Simulation summary

Nb3Se4 in P63/m, hexagonal | GFN1-xTB (tight binding) | calculated energy gap: 0.00 eV [experiment: band gap 0 eV (a metal, no gap)]
GaAl4N2As3 in I-4m2 | DFT-HSE06 | calculated energy gap: 1.83 eV
FeIr3 in P63/mmc, hexagonal, in the MoIr3 lattice | PBEsol+DMFT | calculated energy gap: 0.00 eV
Sc2OS2 in P4/nmm, tetragonal, under biaxial strain of +2.4% in the (001) plane | DFT-HSE06 | calculated energy gap: 0.79 eV
NbW4Mo5 in P4/mmm, tetragonal, under uniaxial strain of +2% in the [001] direction, other dimensions fixed | SCAN+rVV10 | calculated energy gap: 0.00 eV
PbBi2S4 in R-3m, rhombohedral, under biaxial strain of -1% in the (0001) plane | evGW@r²SCAN | calculated energy gap: 1.32 eV
SnPSe in Pnna, -3% biaxial strain in the (001) plane | rev-vdW-DF2 | calculated energy gap: 1.13 eV
La4Zn2Mg in R-3m, rhombohedral | r²SCAN+SOC | calculated energy gap: 0.00 eV
Co2Pt5Ni3 in C2/m, monoclinic, under biaxial strain of -0.8% in the (001) plane | PBEsol+DMFT | calculated energy gap: 0.00 eV
AlSiTe3 in C2/m, monoclinic | AK13 | calculated energy gap: 1.89 eV
Ni6In2BiSb in P-6m2 | DFT-PBEsol | calculated energy gap: 0.00 eV
Al2InAs3 in Cmc21, orthorhombic, under uniaxial strain of +1.5% in the [001] direction, other dimensions fixed | DFT-HSE06 | calculated energy gap: 1.82 eV
Ga3AlP2As2 in Fmm2 | DD-r²SCANH | calculated energy gap: 1.99 eV
BaRu2Ga5 in Immm, orthorhombic, under biaxial strain of +0.5% in the (001) plane | DFT-r2SCAN | calculated energy gap: 0.00 eV
zinc-blende GaN in F-43m, +1.6% uniaxial strain along [110], other dimensions held | CAM-B3LYP | calculated energy gap: 5.91 eV [experiment: unstrained GaN (zincblende, F-43m): band gap 3.3 eV (low temperature)]
SrCaMg4O6 in C2/m, +1.5% biaxial strain in the (001) plane | DFT-HSE06 | calculated energy gap: 4.84 eV
PN9 in R-3, rhombohedral | r²SCAN+rVV10 | calculated energy gap: 3.44 eV
PICl6 in P-421m, tetragonal, P = 2 GPa | DD-RSH-CAM | calculated energy gap: 4.85 eV
Ca2GaNbO6 in I4/m, tetragonal | DD-r²SCANH | calculated energy gap: 6.04 eV
LaCe2In2 in Imm2, orthorhombic, uniaxial strain ∥ [100]: +1.6% | DFT-PBEsol | calculated energy gap: 0.00 eV
CoPtNi2Al4 in P4mm | DFT-HSE06 | calculated energy gap: 0.00 eV
vacancy-ordered double perovskite potassium hexachlorostannate in Fm-3m, cubic, ε_biax = +2% in the (001) plane, all other strains zero | DFT-PBEsol | calculated energy gap: 2.40 eV
SrMg2Hg2 in I4/mmm, tetragonal, under biaxial strain of +2.4% in the (100) plane | DFT-r2SCAN | calculated energy gap: 0.00 eV
BeZnSe2 in Cm, monoclinic | mBJ | calculated energy gap: 3.37 eV
Y2CoWO6 in R-3, rhombohedral, FM | DFT-HSE06 | calculated energy gap: 1.20 eV
NiVGe in I4/mmm, on the lattice of TiVGe | WC | calculated energy gap: 0.00 eV
LaTaO4 in Cmc21, +3% uniaxial strain along [100] | DFT-HSE06 | calculated energy gap: 4.60 eV
Sc3Hf2ZrRu3Ir3 in Imm2, orthorhombic, under biaxial strain of -2.25% in the (010) plane | HISS | calculated energy gap: 0.00 eV
TiRuAs in P-62m, hexagonal, in the TiFeAs lattice | DFT-PBEsol | calculated energy gap: 0.00 eV
Mg6LaSc in P4/mmm, tetragonal | DFT-PBEsol | calculated energy gap: 0.00 eV
ilmenite lithium niobate, uniaxial strain ∥ [1-100]: +0.75% | QSGW | calculated energy gap: 6.96 eV [experiment: unstrained LiNbO3 (R3c): band gap 4.0 eV (approximate value)]
VCoGe in I4mm, tetragonal | DFT (LDA) | calculated energy gap: 0.00 eV